Simulation summary

formula  symmetry  theory  remark  result  experimental value
monoclinic Zn$_2$Ni$_9$B$_8$  C2/m  r²SCAN  -  volume per atom 9 Å³ per atom  -
hexagonal YHSe(10$\bar{1}$1) slab  P$\bar{6}$m2  r2SCAN+rVV10  -  surface energy per unit area 1.2 J/m²  -
CF$_3$/As-modified Ge(111) (θ_CF$_3$ = 2/3, θ_As = 1/3)  -  HSE06  -  IP 6.20 eV  -
hexagonal ReB$_2$  P6$_3$/mmc  r²SCAN  -  density 12.67 g/cm³; cohesive energy per atom 7.10 eV atom⁻¹; electronic density of states at the Fermi level N(E$_F$) 0.20 per eV per atom  density = 12.68 g/cm³ (hexagonal, theoretical density from lattice)
monoclinic CuNaO$_2$  C2/m  r2SCAN, with faces that a learned potential relaxed and DFT didn't  -  formation energy of a 5 nm nanoparticle from MLIP-relaxed slabs (no DFT relaxation) -1.081 eV atom⁻¹  -
Ag(111)-supported Au$_3$In overlayer (applied strain −1.5%, 250 °C, 1 Pa)  -  RPBE  -  lowest energy of exchange with the subsurface layer 0.04 eV; ΔE‡(O + H) 0.50 eV; E$_{act}$ for OH + H 0.28 eV  -
YRuSi2  P21/m  r²SCAN  -  total magnetic moment per atom 0.0 μ_B/atom  -
trigonal KGeIO$_6$  P312  r²SCAN  -  volume per atom 15 Å³ per atom  -
orthorhombic AgLiO$_2$(1 0 0) slab  Cmme  r2SCAN+rVV10  perhaps lowered by a distortion  surface energy per unit area 0.7 J/m²  -
rhombohedral TiZnLa$_2$O$_6$  R$\bar{3}$  r²SCAN  -  volume per atom 12 Å³ per atom  TiZnLa2O6 (P21/c): volume = 12.33 Å³/atom (diffraction)
monoclinic TaSn$_2$InO$_8$  C2/m  r²SCAN  without LO-TO splitting  top zone-centre optical mode 820 cm⁻¹  -
tetragonal Zn$_3$S$_2$F$_2$  I$\bar{4}$m2  r²SCAN  -  volume per atom 17 Å³ per atom  -